DFT results

In experiments on TaAs (I41md), the highest zone-centre phonon is 261 cm⁻¹ (at room temperature, by polarised Raman scattering, on a single crystal). With SevenNet-0+D3(BJ) (machine-learned potential), we obtain for TaAs (I41md) (+1% uniaxial strain along [001]) (remark: without LO-TO splitting) a highest phonon wavenumber at q = 0 (without LO–TO splitting) of 227 1/cm.
Calculations on Zr2TiPt (P4/mmm) (on the lattice of Zr2TiNi) with PET-OMAD-S (machine-learned potential) (remark: without LO-TO splitting) yield a highest phonon wavenumber at q = 0 (without LO–TO splitting) of 245 1/cm.
Calculations on rhombohedral Na<sub>2</sub>PtI<sub>6</sub> (No. 148) (under uniaxial strain of +3% in the [11-20] direction) with PET-OMat-S+D3(BJ) (machine-learned potential) (remark: without LO-TO splitting) yield a highest phonon wavenumber at q = 0 (without LO–TO splitting) of 173 1/cm.
Calculations on monoclinic HgBiOSe (No. 5) with MACE-MPA-0 (machine-learned potential) (remark: doubtful; without LO-TO splitting) yield a highest phonon wavenumber at q = 0 (without LO–TO splitting) of 442 1/cm.
Experimentally, unstrained GeO2 (rutile-type, P42/mnm) has a highest zone-centre phonon of 873 cm⁻¹ (300 K, micro-Raman spectroscopy). Calculations on α-PbO2-type germanium dioxide (-1.5% equibiaxial strain in (001)) with PBEsol (remark: without LO-TO splitting) yield a highest phonon wavenumber at q = 0 (without LO–TO splitting) of 812 1/cm.
Calculations on tetragonal YNiGa<sub>2</sub>Al<sub>4</sub> (No. 123) with PBEsol (remark: without LO-TO splitting) yield a highest phonon wavenumber at q = 0 (without LO–TO splitting) of 361 1/cm.
Calculations on Sc4C3 (I-43d) with PBEsol (remark: without LO-TO splitting) yield a highest phonon wavenumber at q = 0 (without LO–TO splitting) of 591 1/cm.
With PBEsol, we obtain for In5N3Sb2 (R-3m) (on the lattice of In5N3As2) (remark: without LO-TO splitting) a highest phonon wavenumber at q = 0 (without LO–TO splitting) of 434 1/cm.